First-principles data

1. Ca2PtAuP2 (P-6m2): GGA-PBEsol mean atomic volume 19.9 A^3/atom
2. Zr2Ti2PbSb (I4mm): PET-OMAD-S (machine-learned potential) frequency of the lowest Γ-point optical mode (negative values denote imaginary frequencies) 73.00 1/cm
3. Hg4ZnS2Te3 (R3m): GGA-PBEsol heat of formation -0.19 eV per atom
4. V5Fe3 (Cmmm): r²SCAN (remark: doubtful) spin polarization near the Fermi level 21.31 %, maximum local spin moment 2.341 μB
5. boron nitride (BN) (P-6m2), at 3 GPa: r2SCAN+rVV10 (remark: without LO-TO splitting) top zone-centre optical mode 1382 1/cm [measured: BN (hexagonal, AA' stacking, P63/mmc) at ambient pressure: highest zone-centre phonon = 1366 cm⁻¹ (Raman spectroscopy)]
6. HgCdZn2Se4 (Pmm2): GGA-PBEsol (remark: doubtful: the gap is so narrow that the bands may be inverted) electron effective mass m* 0.03 m_e
7. MgZr3 (P-6m2): EAM (force field) mean atomic volume 22.6 A^3/atom
8. Hf2Ti2SSe7 (P3m1), +2% biaxial strain in the (0001) plane: r2SCAN+D3(BJ) mean atomic volume 23.9 A^3/atom
9. BSiPN4 (R3): GGA-PBEsol frequency of the lowest Γ-point optical mode (negative values denote imaginary frequencies) 190.1 1/cm, average high-frequency dielectric constant 3.803, directionally averaged long-wavelength refractive index 1.950, Δn (ne − no) -0.011
10. rhombohedral tricalcium silicate, -1.2% biaxial strain in the (10-10) plane: HSE calculated Eg 4.81 eV
11. LaGaZn (C2/m): LDA heat of formation -0.56 eV per atom
12. TiCu3S4 (P-43m): WC (remark: doubtful: the average over energy may be far from the value at the Fermi level itself, and can even change the other way) DOS near EF (about ±0.2 eV) 1.000 states/eV per atom
13. aluminum thiophosphate (AlPS4) (I-4): rev-vdW-DF2 bulk elastic modulus 29 GPa
14. Ni2Ga (I4/mcm), at 8 GPa: GGA-PBEsol DOS near EF (about ±0.2 eV) 0.694 states/eV per atom
15. ordered Nb2W0.5Mo0.5 (P-3m1): MACE-MPA-0 (machine-learned potential) Voigt–Reuss–Hill shear modulus 46.94 GPa, E_Hill 131.6 GPa, elastic stiffness c11 287.7 GPa, elastic stiffness c12 178.1 GPa, elastic stiffness c13 207.8 GPa, elastic stiffness c33 245.1 GPa
16. boron monoselenide (BSe) (R-3m), +2% biaxial strain in the (0001) plane: r2SCAN+rVV10 strain energy per atom 11.00 meV atom⁻¹, ⟨σ∥⟩ (tension positive) 5.282 GPa